Simulation summary

As measured, SrCoO3 (Pm-3m) has a volume of 11.23 Å³/atom (diffraction). At the r²SCAN level, strontium cobaltite [I4/mmm] shows a volume per atom of 11.3 Å³/atom. Experimentally, KAlSiO4 (P31c) has a volume of 14.32 Å³/atom (diffraction). According to r²SCAN+rVV10, kalsilite KAlSiO₄ [P31c] has a volume per atom of 14.2 Å³/atom. At the r²SCAN+D4 level, Zn₂NCl [I4̄2d] shows a volume per atom of 16.2 Å³/atom. According to r²SCAN+rVV10, Hg₃Ga₂Te₅Br₂ [C2] has a volume per atom of 33.7 Å³/atom. According to r²SCAN, Ba2(O2)F2 [C2/m] has a volume per atom of 18.0 Å³/atom. At the HSE level, Pb2ThO4 [P4/mmm] shows a volume per atom of 23.0 Å³/atom. Experimentally, Cs2Ag2TiS4 (P42/mcm) has a volume of 27.35 Å³/atom (153 K, diffraction). At the r²SCAN+rVV10 level, Cs2Ag2TiS4 [P42/mcm] shows a volume per atom of 27.2 Å³/atom. According to r²SCAN, Nb₂W [I4/mmm] has a volume per atom of 17.2 Å³/atom. According to r²SCAN, LiCuSn [F4̄3m] has a volume per atom of 18.3 Å³/atom. At the r²SCAN level, Nb₃GaB₄ [Pmmm] shows a volume per atom of 10.9 Å³/atom. As measured, Ca2CdAs2 (Cmc21) has a volume of 25.44 Å³/atom (296 K, diffraction). According to r²SCAN, Ca₂CdAs₂ [Cmc2₁] has a volume per atom of 25.5 Å³/atom. At the r²SCAN level, YPdGe [Imm2] shows a volume per atom of 19.4 Å³/atom. According to r²SCAN, SrLaFe₂N₃ [C2] has a volume per atom of 16.7 Å³/atom. According to r²SCAN+rVV10, Sr₅Tl₄I₂ [I4/mmm] has a volume per atom of 34.4 Å³/atom. As measured, PtTe (R-3m) has a volume of 22.65 Å³/atom (diffraction). According to vdW-DF-cx, PtTe [R3̄m] has a volume per atom of 22.7 Å³/atom. Experiment gives NaBiF6 (R-3) a volume of 16.36 Å³/atom (diffraction). At the r²SCAN level, sodium hexafluorobismuthate [R3̄] shows a volume per atom of 15.7 Å³/atom. At the r²SCAN level, RbK₃Te₄ [P6̄m2] shows a volume per atom of 44.5 Å³/atom. According to r²SCAN, Hf₄Sn₃B₄ [R3m] has a volume per atom of 15.7 Å³/atom. At the r²SCAN level, HfGaAlSi [I4̄m2] shows a volume per atom of 16.2 Å³/atom. At the r²SCAN+rVV10 level, Cs₃Ca₂I₇ [I4/mmm] shows a volume per atom of 47.9 Å³/atom. At the r²SCAN level, La2Ni2I [C2/m] shows a volume per atom of 26.5 Å³/atom. According to r²SCAN, Cu₉P [Cmmm] has a volume per atom of 11.6 Å³/atom. When LaSc3(BO3)4 (Cc) is measured, the volume is 11.10 Å³/atom (diffraction). At the r²SCAN level, β-lanthanum scandium borate shows a volume per atom of 11.1 Å³/atom. According to r²SCAN, Ti₃Rh₂In₃ [P6̄2m] has a volume per atom of 17.6 Å³/atom.